We ran r²SCAN on Co4PdCu in P-6, no. 174 (-0.8% [11-20] uniaxial strain) and found that its density of states N(E) averaged over approximately EF ± 0.2 eV is 0.724 states/eV per atom, its spin polarization around the Fermi energy is -62.61 % and its maximum site-projected spin moment is 1.950 μB.

When YRu2Cd3 in P6/mmm is calculated with HISS, the density of states N(E) averaged over approximately EF ± 0.2 eV is 0.715 states/eV per atom.

When Ti3Al7 in C2/m, no. 12 (-3.6% biaxial strain parallel to (001)) is calculated with OFR2, the density of states N(E) averaged over approximately EF ± 0.2 eV is 0.457 states/eV per atom.

When Hf2Zr2Al3 in P6/mmm (+2% biaxial strain in the (0001) plane, other dimensions held) is calculated with LAK, the density of states N(E) averaged over approximately EF ± 0.2 eV is 0.402 states/eV per atom.

When Nb3BC3 in Imm2 is calculated with r²SCAN, the density of states N(E) averaged over approximately EF ± 0.2 eV is 0.356 states/eV per atom.

We ran r²SCAN on MoNiAg2Al6 in Amm2, no. 38 (-3% strain along the [100] axis, no transverse cell relaxation) and found that its density of states N(E) averaged over approximately EF ± 0.2 eV is 0.298 states/eV per atom, its strain energy per atom is 9.338 meV atom⁻¹ and its σ_uniaxial (tensile > 0) is -6.911 GPa.

When CrCo8 in I4/mmm (+0.8% uniaxial strain along [100]) is calculated with PBEsol (remark: doubtful), the density of states N(E) averaged over approximately EF ± 0.2 eV is 1.252 states/eV per atom, the spin polarization around the Fermi energy is -56.43 %, the maximum site-projected spin moment is 1.618 μB, the strain energy per atom is 0.635 meV atom⁻¹ and the σ_uniaxial (tensile > 0) is 2.567 GPa.

When zinc blende CoN is calculated with LDA, the density of states N(E) averaged over approximately EF ± 0.2 eV is 0.694 states/eV per atom and the average Fermi velocity is 5.118 10⁵ m/s.

We ran vdW-DF-C09 on LaFeCo in Imma, no. 74 and found that its density of states N(E) averaged over approximately EF ± 0.2 eV is 1.170 states/eV per atom, its spin polarization around the Fermi energy is -48.10 % and its maximum site-projected spin moment is 2.168 μB.

When hcp Ni in P63/mmc (-3% biaxial strain in the (10-10) plane, other dimensions held) is calculated with LDA (VWN), the density of states N(E) averaged over approximately EF ± 0.2 eV is 1.909 states/eV per atom, the average Fermi velocity is 2.003 10⁵ m/s, the spin polarization around the Fermi energy is -81.96 % and the maximum site-projected spin moment is 0.599 μB. Experimentally, unstrained Ni (Fm-3m) has an ordered moment of 0.6 μB (for Ni, reduced to saturation at 0 K).

When MoCu5 in P-62m, no. 189 (with the lattice vectors of MoPd5) is calculated with HISS, the density of states N(E) averaged over approximately EF ± 0.2 eV is 0.551 states/eV per atom.

When Ag2VCl5Br in I4mm is calculated with r²SCAN (remark: doubtful: the average over energy may be far from the value at the Fermi level itself, and can even change the other way), the density of states N(E) averaged over approximately EF ± 0.2 eV is 0.594 states/eV per atom.

When Mg4PdZn2 in R-3m is calculated with r²SCAN, the density of states N(E) averaged over approximately EF ± 0.2 eV is 0.291 states/eV per atom.

We ran HSE06 on AgCu3Al3 in R3m, no. 160 and found that its density of states N(E) averaged over approximately EF ± 0.2 eV is 0.256 states/eV per atom.

When ordered Sn0.1Ge0.9 in I-4m2, no. 119 is calculated with mBEEF, the density of states N(E) averaged over approximately EF ± 0.2 eV is 0.010 states/eV per atom.

When Pu2Rh2In in P4/mbm is calculated with PBEsol, the density of states N(E) averaged over approximately EF ± 0.2 eV is 2.723 states/eV per atom, the spin polarization around the Fermi energy is 82.16 %, the G_VRH is 29.73 GPa, the Young's modulus (Voigt–Reuss–Hill average) is 82.27 GPa, the elastic tensor component C11 is 151.1 GPa and the elastic tensor component C12 is 104.6 GPa.